DFT results

Formula & Space group & Case & Theory & Remark & Result & experimental value \\
\hline
AlSi2HS & P3m1 & - & rev-vdW-DF2 & - & min. optical phonon freq. at Γ (imag. as negative) 91.23 cm-1 & - \\
Ba-Pt-Al compound BaPt2Al2 & I4/mmm & - & SevenNet-0 (machine-learned potential) & - & elastic stiffness constant C44 25.12 GPa; polycrystalline Poisson's ratio ν (Hill average) 0.396; polycrystalline longitudinal elastic wave velocity vl 3.227 km s⁻¹; transverse acoustic velocity vT in polycrystalline form 1.341 km s⁻¹; θD^el 163.1 K & - \\
Zr-Pd-Zn compound ZrPd2Zn3 & P4mm & - & HSE06 & - & enthalpy of formation -0.51 eV/atom & - \\
L12 lanthanum tristannide & - & - & r2SCAN & - & cell volume per atom 27.6 Å³ per atom & volume = 27.34 Å³/atom (diffraction) \\
InGa2Al3Sb6 & P3m1 & at 3 GPa & r2SCAN & without LO-TO splitting & highest-frequency Γ mode without LO–TO splitting 346 cm-1 & - \\
V-Au compound VAu3 & R-3m & - & r2SCAN & - & magnetic moment per atom 0.88 μB per atom & - \\
Pb4Se2STe & Cm & - & PBEsol & doubtful & electron effective mass 0.11 m0 & - \\
HgGeCl6 & R-3 & - & PET-MAD-S 1.6+D3(BJ) (machine-learned potential) & without LO-TO splitting & highest-frequency Γ mode without LO–TO splitting 310 cm-1 & - \\
titanium trialuminide (TiAl3) & Pmmm & - & SCAN & - & density of states within about 0.2 eV of the Fermi energy 0.493 states/eV per atom & - \\
Hf2As (hafnium arsenide) & I4/mmm & - & PBEsol & - & density of states within about 0.2 eV of the Fermi energy 0.675 states/eV per atom; Fermi-surface average of vF 4.007 10⁵ m/s; polycrystalline shear modulus in the Voigt-Reuss-Hill approximation 63.11 GPa; E_Hill 163.3 GPa; elastic stiffness constant C11 225.5 GPa; elastic stiffness constant C12 101.1 GPa & - \\
HfPt3S8 & P-3m1 & on the lattice of TiPt3S8 & r2SCAN+D3(BJ) & - & min. optical phonon freq. at Γ (imag. as negative) 23.72 cm-1 & - \\
Au2In2BiSb (gold indium bismuth antimonide) & P-4m2 & +3% biaxial strain parallel to (001) & r2SCAN & doubtful & energy relative to the unstrained structure 13.26 meV atom⁻¹ & - \\
Be4Si3CN8 & C2 & -3.6% uniaxial strain parallel to [001] & HSE06 & - & computed Eg^dir 4.981 eV & - \\
Ir-In compound IrIn2 & I4/mcm & - & LDA (VWN) & - & density of states within about 0.2 eV of the Fermi energy 0.489 states/eV per atom & - \\
Zr4PdPt3Ge4 (zirconium palladium platinum germanide) & P-43m & - & PBEsol & - & enthalpy of formation -0.98 eV/atom & - \\
lithium aluminum ditelluride (LiAlTe2) & I4/mcm & - & GW (G0W0 from r2SCAN) & - & computed electronic band gap 2.19 eV & - \\